Calculated properties

Task: estimate the vdW-DF-cx result for Lu2AlNbO7 (space group Cm) ((001) in-plane biaxial strain of -0.8%).
Answer: E_strain 1.178 meV per atom and average in-plane stress (tensile positive) -1.638 GPa

Q: What does PBEsol give for Ag2UO4 (space group Cmmm)?
A: The formation energy per atom is -1.69 eV per atom.

Q: What does r²SCAN+D3(BJ) give for W2HfS5Te (space group P3m1)?
A: The volume per atom is 20.3 Å^3/atom.

Q: What does PET-OMat-S (machine-learned potential) give for NbCoAl5 (space group P4/mmm)?
A: The formation energy per atom is -0.38 eV per atom.

Q: What does HSE06 give for Cu2In2S3Te (space group C2) (under 3 GPa)?
A: The calculated energy band gap is 1.28 eV.

When Mn3Si2Te6 (P-31c) is measured, the ordered moment is 4.2 μB (single crystal, for Mn, 4 K, single-crystal neutron diffraction).
Task: estimate the HSEsol result for manganese silicon telluride (space group P-31c) (remark: not the ground state).
Answer: maximum local spin moment 4.517 μ_B

Measurements on unstrained Ti3Al (P63/mmc) find a volume of 16.72 Å³/atom (300 K, diffraction).
Task: estimate the EAM (force field) result for trititanium aluminide (space group P63/mmc) ((10-10) in-plane biaxial strain of -2.4%).
Answer: volume per atom 16.7 Å^3/atom

Q: What does vdW-DF3-opt2 give for H8NC3Cl (space group P21/c) (+2.4% uniaxial strain along [010], other dimensions held)?
A: The calculated lowest direct band-gap energy E_dir is 5.373 eV.

Q: What does rigid-ion Morse (force field) give for silicon(IV) oxide (space group P6322) (uniaxial strain ε = -0.8% along [0001]) (remark: doubtful)?
A: The E_strain is 0.683 meV per atom and the uniaxial tensile stress (negative in compression) is -1.603 GPa.

Task: estimate the PBEsol result for Cd5MgS3Te3 (space group Cm).
Answer: electron band mass 0.10 m_e

Q: What does rSCAN give for MgIrNiIn (space group F-43m)?
A: The DOS near E_F (about ±0.2 eV) is 0.462 states/eV per atom and the mean Fermi speed is 5.177 10⁵ m/s.

As measured, CS2 (phase not stated) at ambient pressure has a density of 1.5539 g/cm³ (157.5 K).
Q: What does HSE06+D3 give for carbon bisulfide (space group Pbcn) (under 1 GPa)?
A: The unit-cell parameter a is 5.767 Å, the b-axis lattice constant is 7.511 Å, the cell parameter along the c axis is 7.034 Å, the mass density is 1.660 g cm⁻³, the avg. NN distance r_NN is 1.540 Å and the shortest C–X distance (X in the first shell) is 1.540 Å.

Experimentally, Ni (Fm-3m) has a Poisson's ratio of 0.3 (annealed) and a longitudinal speed of sound of 5700 m/s, or 5.7 km/s (293 K).
Q: What does PBEsol give for nickel (space group Fm-3m) (remark: doubtful)?
A: The Hill-averaged Poisson ratio is 0.298 and the isotropic aggregate V_P is 6.258 km/s.

Task: estimate the HSE06+D3 result for C12H12N2S2 (space group P-1) (under 3 GPa).
Answer: unit-cell parameter a 6.389 Å, b-axis lattice constant 6.911 Å, cell parameter along the c axis 6.952 Å, mass density 1.660 g cm⁻³ and avg. NN distance r_NN 1.186 Å

Task: estimate the PET-OMat-S (machine-learned potential) result for ScNi2Si3 (space group I4/mmm).
Answer: volume per atom 14.2 Å^3/atom

Q: What does r2SCAN give for C4Cl6 (space group C2/m) (under 1.5 GPa)?
A: The calculated energy band gap is 4.39 eV.